{"formula": "TaAu2", "sg": "I4/mmm", "xc": "PET-OMAD-S (machine-learned potential)", "lowest q = 0 optical phonon frequency ν_opt (minus sign if imaginary) [cm⁻¹]": 120.7}
{"formula": "barium titanate (BaTiO3)", "sg": "R-3", "xc": "r2SCAN", "lowest q = 0 optical phonon frequency ν_opt (minus sign if imaginary) [cm⁻¹]": 110.0, "mean electronic dielectric constant ε_∞": 4.523, "directionally averaged long-wavelength refractive index": 2.127, "n_e − n_o": -0.145, "measured": "BaTiO3 (P4mm): refractive index = 2.49 (at 514 nm); BaTiO3 (phase not stated): size of the birefringence = 0.056 (single crystal, at 546 nm, flux-grown, ferroelectric phase); BaTiO3 (tetragonal perovskite, P4mm): electronic permittivity = 5.3 (single crystal, ellipsometry)"}
{"formula": "CaMgRh2C2", "sg": "Fmmm", "case": "on the lattice of CaMgRh2N2", "xc": "PBEsol", "lowest q = 0 optical phonon frequency ν_opt (minus sign if imaginary) [cm⁻¹]": -63.63}
{"formula": "K2PtCl6-type potassium hexahydridosilicate", "xc": "PBEsol", "lowest q = 0 optical phonon frequency ν_opt (minus sign if imaginary) [cm⁻¹]": 131.7}
{"formula": "TiCrSi4C6", "sg": "Pmm2", "xc": "PBEsol", "lowest q = 0 optical phonon frequency ν_opt (minus sign if imaginary) [cm⁻¹]": 112.8}
{"formula": "HfZrPtS6", "sg": "P3m1", "case": "+1.5% biaxial strain in the (0001) plane", "xc": "r2SCAN+D3(BJ)", "lowest q = 0 optical phonon frequency ν_opt (minus sign if imaginary) [cm⁻¹]": 22.94}
{"formula": "HfPd2", "sg": "I4/mmm", "xc": "PBEsol", "lowest q = 0 optical phonon frequency ν_opt (minus sign if imaginary) [cm⁻¹]": 136.4}
{"formula": "ScGe2TaO6", "sg": "Amm2", "xc": "PET-OMAD-S (machine-learned potential)", "lowest q = 0 optical phonon frequency ν_opt (minus sign if imaginary) [cm⁻¹]": 80.26}
{"formula": "LiZn2AlSe4", "sg": "I-42m", "xc": "r2SCAN", "lowest q = 0 optical phonon frequency ν_opt (minus sign if imaginary) [cm⁻¹]": 78.43}
{"formula": "LaPtZn2", "sg": "R3m", "xc": "PBEsol", "lowest q = 0 optical phonon frequency ν_opt (minus sign if imaginary) [cm⁻¹]": 65.81, "e-ph resistivity at 300 K (I ∥ ab) [micro-ohm cm]": 30.46, "ρ_c (phonon-limited, 300 K) [micro-ohm cm]": 88.70, "dimensionless electron–phonon coupling λ_el-ph": 0.715, "electron MFP at 300 K [nm]": 3.695}
{"formula": "Ti3NbZn2", "sg": "P4/mmm", "xc": "PBEsol", "lowest q = 0 optical phonon frequency ν_opt (minus sign if imaginary) [cm⁻¹]": 111.8, "e-ph resistivity at 300 K (I ∥ ab) [micro-ohm cm]": 38.73, "ρ_c (phonon-limited, 300 K) [micro-ohm cm]": 99.95, "dimensionless electron–phonon coupling λ_el-ph": 0.714, "electron MFP at 300 K [nm]": 2.151}
{"formula": "Ta2W2Ag", "sg": "I4/mmm", "xc": "vdW-DF2", "remark": "doubtful: it relaxed to a cell whose proportions differ from the given one's by over 8%", "lowest q = 0 optical phonon frequency ν_opt (minus sign if imaginary) [cm⁻¹]": 74.75}
{"formula": "AlInO2Cl2", "sg": "Pmm2", "xc": "SevenNet-l3i5+D3(BJ) (machine-learned potential)", "lowest q = 0 optical phonon frequency ν_opt (minus sign if imaginary) [cm⁻¹]": 57.99}
{"formula": "Y2Ir2Cu", "sg": "Immm", "case": "uniaxially strained by -4.5% along [010]", "xc": "HSE06", "lowest q = 0 optical phonon frequency ν_opt (minus sign if imaginary) [cm⁻¹]": 89.69}
{"formula": "MgCd3S4", "sg": "P-43m", "xc": "PET-OMat-S (machine-learned potential)", "lowest q = 0 optical phonon frequency ν_opt (minus sign if imaginary) [cm⁻¹]": 55.46}
{"formula": "magnesium boron nitride (Mg3BN3)", "sg": "P4/mmm", "case": "+3% (001) biaxial strain, out-of-plane dimension fixed", "xc": "HSE06", "lowest q = 0 optical phonon frequency ν_opt (minus sign if imaginary) [cm⁻¹]": 152.9}
{"formula": "CaGa2P2O7", "sg": "R32", "xc": "r2SCAN", "lowest q = 0 optical phonon frequency ν_opt (minus sign if imaginary) [cm⁻¹]": 54.41}
{"formula": "2H-YCuO2", "case": "biaxially strained by -1% in the (0001) plane", "xc": "PBEsol", "lowest q = 0 optical phonon frequency ν_opt (minus sign if imaginary) [cm⁻¹]": 37.61, "mean electronic dielectric constant ε_∞": 5.094, "directionally averaged long-wavelength refractive index": 2.257, "n_e − n_o": -0.129}
{"formula": "InTe", "sg": "R3m", "case": "-3% biaxial strain in the (0001) plane", "xc": "PET-MAD-S 1.6+D3(BJ) (machine-learned potential)", "lowest q = 0 optical phonon frequency ν_opt (minus sign if imaginary) [cm⁻¹]": 32.96}
{"formula": "Pt4AgTiCu4", "sg": "Pmmm", "case": "biaxially strained by -4.5% in the (100) plane", "xc": "EAM (force field)", "remark": "doubtful: it relaxed to a cell whose proportions differ from the given one's by over 8%", "lowest q = 0 optical phonon frequency ν_opt (minus sign if imaginary) [cm⁻¹]": 36.87}
{"formula": "Ru2GaGe", "sg": "Fm-3m", "xc": "PBEsol", "lowest q = 0 optical phonon frequency ν_opt (minus sign if imaginary) [cm⁻¹]": 171.6}
{"formula": "ZnHfN2", "sg": "R-3m", "xc": "PET-OMat-S (machine-learned potential)", "lowest q = 0 optical phonon frequency ν_opt (minus sign if imaginary) [cm⁻¹]": 98.35}
{"formula": "Fe2Al3Ga", "sg": "C2", "case": "biaxially strained by +0.5% in the (001) plane", "xc": "PBEsol", "lowest q = 0 optical phonon frequency ν_opt (minus sign if imaginary) [cm⁻¹]": 110.0}
{"formula": "Rb3Cd2Cl7", "sg": "I4/mmm", "xc": "HISS+SOC", "lowest q = 0 optical phonon frequency ν_opt (minus sign if imaginary) [cm⁻¹]": 27.57}